Volume: calculated and measured

CeIr2Sn2 (P4/nmm): calculated: DFT-r2SCAN 21.6 Å³/atom; PET-OMat-S (machine-learned potential) 21.81 Å³/atom; DFT-PBEsol 20.96 Å³/atom; SevenNet-0 (machine-learned potential) 21.8 Å³/atom | experiment: 20.33 Å³/atom (diffraction)
S (R-3): calculated: PET-OMAD-S+D3(BJ) (machine-learned potential) 19.98 Å³/atom; optB86b-vdW 22.76 Å³/atom; HSE06+D3 22.38 Å³/atom; r2SCAN+D4 23.57 Å³/atom; DFT (LDA) 20.3 Å³/atom; r2SCAN+rVV10 23.11 Å³/atom; r2SCAN+D3(BJ) 23.11 Å³/atom; rev-vdW-DF2 22.52 Å³/atom | experiment: 24.10 Å³/atom (diffraction)
Ho4Si2O7S3 (I41/amd): calculated: DFT-r2SCAN 14.24 Å³/atom | experiment: 14.45 Å³/atom (diffraction); 14.40 Å³/atom (diffraction)
La3GeI3 (I4132): calculated: r2SCAN+rVV10 36.13 Å³/atom | experiment: 35.75 Å³/atom (diffraction)
Pd7Se2 (P21/c): calculated: r2SCAN+rVV10 15.57 Å³/atom; PET-OMat-S (machine-learned potential) 16.09 Å³/atom; DFT-PBE 16.15 Å³/atom; SevenNet-0 (machine-learned potential) 16.25 Å³/atom; DFT-r2SCAN 15.81 Å³/atom; DFT-PBEsol 15.31 Å³/atom | experiment: 15.46 Å³/atom (diffraction); 15.45 Å³/atom (diffraction)
CuGaP2Cl4 (Ccce): calculated: r2SCAN+rVV10 24.26 Å³/atom | experiment: 24.62 Å³/atom (100 K, diffraction)
KNp2Se6 (Immm): calculated: r2SCAN+rVV10 27.85 Å³/atom; DFT-PBEsol 25.69 Å³/atom; DFT-r2SCAN 28.61 Å³/atom; SevenNet-l3i5 (machine-learned potential) 27.79 Å³/atom | experiment: 26.72 Å³/atom (296 K, diffraction)
NaLiFe(PO4)F (Pnma): calculated: r2SCAN+U 11.04 Å³/atom | experiment: 11.11 Å³/atom (300 K, diffraction)
TiFeSi2 (Pbam): calculated: DFT-r2SCAN 12.8 Å³/atom | experiment: 13.05 Å³/atom (diffraction)
Nd4Os6O19 (I23): calculated: DFT-r2SCAN 12.41 Å³/atom | experiment: 12.39 Å³/atom (diffraction)
MoO3 (Pnma): calculated: DFT-HSE06 14.62 Å³/atom; DFT-r2SCAN 13.8 Å³/atom | experiment: 12.68 Å³/atom (diffraction); 12.69 Å³/atom (diffraction)
TlGaSe2 (Cc): calculated: r2SCAN+rVV10 27.72 Å³/atom | experiment: 27.91 Å³/atom (diffraction)
Al8O5(BO4)(BO3)3 (C2/m): calculated: DFT-r2SCAN 10.25 Å³/atom | experiment: 10.30 Å³/atom (293 K, diffraction)
C2H8BrN (C2/c): calculated: r2SCAN+rVV10 10.1 Å³/atom | experiment: 10.53 Å³/atom (diffraction)
tetragonal Mn2B (I4/mcm): calculated: MS2 9.15 Å³/atom; PBE0 11.35 Å³/atom; DFT-PBEsol 8.52 Å³/atom; DFT-HSE06 11.31 Å³/atom; DFT (LDA) 8.3 Å³/atom; DFT-r2SCAN 9.16 Å³/atom; revPBE+D3 8.6 Å³/atom; DFT-PBE 8.87 Å³/atom | experiment: 9.29 Å³/atom (diffraction)
eta-TiNi3: calculated: DFT-PBE 11.76 Å³/atom; PBE0 11.31 Å³/atom; BLYP 12.26 Å³/atom; r2SCAN+rVV10 11.28 Å³/atom; DFT-HSE06 11.32 Å³/atom; DFT-r2SCAN 11.38 Å³/atom; DFT (LDA) 10.9 Å³/atom; DFT-PBEsol 11.26 Å³/atom | experiment: 11.67 Å³/atom (diffraction)